formula	symmetry	case	method	result	lab value
FrScO2	P63/mmc	-	PET-MAD-S 1.6 (machine-learned potential)	min. optical phonon freq. at Γ (imag. as negative) 32.55 1/cm	-
FeNi7	Fm-3m	on the lattice of FePd7	PBEsol	D(E) averaged from about 0.2 eV below to about 0.2 eV above EF 1.644 states/eV per atom; spin polarization around the Fermi energy -79.38 %; largest local spin magnetic moment μ_spin 3.214 Bohr magnetons	-
Ti4ZnInO2	P-6m2	+2.4% biaxial strain in the (10-10) plane	rev-vdW-DF2	D(E) averaged from about 0.2 eV below to about 0.2 eV above EF 0.708 states/eV per atom; total energy per atom referenced to zero strain 11.11 meV atom⁻¹; average in-plane normal stress (+ tensile, − compressive) 5.625 GPa	-
high-pressure delta-V2O5	-	+3% shear strain between [001] and [010]	HSE06	calculated lowest direct band-gap energy E_dir 2.839 eV	unstrained V2O5 (Pmmn): smallest direct gap = 2.3 eV (powder, diffuse reflectance)
CsLiZnO2	P3m1	-	DD-r2SCANH	calculated bandgap 4.35 eV	-
BaRu2BP	I4mm	-	SevenNet-l3i5 (machine-learned potential)	Hill shear modulus 35.21 GPa; VRH Young's modulus 93.41 GPa; stiffness matrix element C11 181.9 GPa; stiffness matrix element C12 90.90 GPa; stiffness matrix element C13 53.67 GPa; stiffness matrix element C33 101.0 GPa	-
VTe4	P4/mcc	-	MS2	calculated bandgap 0.00 eV	-
Au3InSnBi	R3	-	PBEsol	E_f -0.07 eV per atom	-
SnSi7	Cm	+1.6% biaxial strain in the (001) plane	HSE06	calculated lowest direct band-gap energy E_dir 1.061 eV; total energy per atom referenced to zero strain 6.170 meV atom⁻¹; average in-plane normal stress (+ tensile, − compressive) 2.798 GPa	-
Mo3S5Se	R3	on the lattice of Zr3S5Se	r2SCAN+rVV10	min. optical phonon freq. at Γ (imag. as negative) -29.31 1/cm	-
CaLa2Zn	P4/mmm	-0.8% biaxial strain in the (100) plane	r2SCAN+SOC	atomic volume 33.6 A^3/atom	-
CaIrB	P-6m2	-	LDA	min. optical phonon freq. at Γ (imag. as negative) 139.3 1/cm	-
ordered In0.5Al0.5P0.5As0.5	R3m	at 3 GPa	PET-OMAD-S (machine-learned potential)	atomic volume 23.1 A^3/atom	-
AlB5N6	P3m1	at 2.5 GPa	DD-RSH-CAM	calculated bandgap 5.60 eV	-
Sr2N2Cl	C2/c	-1% biaxial strain in the (001) plane	HSE06	atomic volume 19.7 A^3/atom	-
Ca4OS3	Pmn21	+2.4% shear strain between [100] and [010]	mBJ	calculated lowest direct band-gap energy E_dir 4.347 eV	-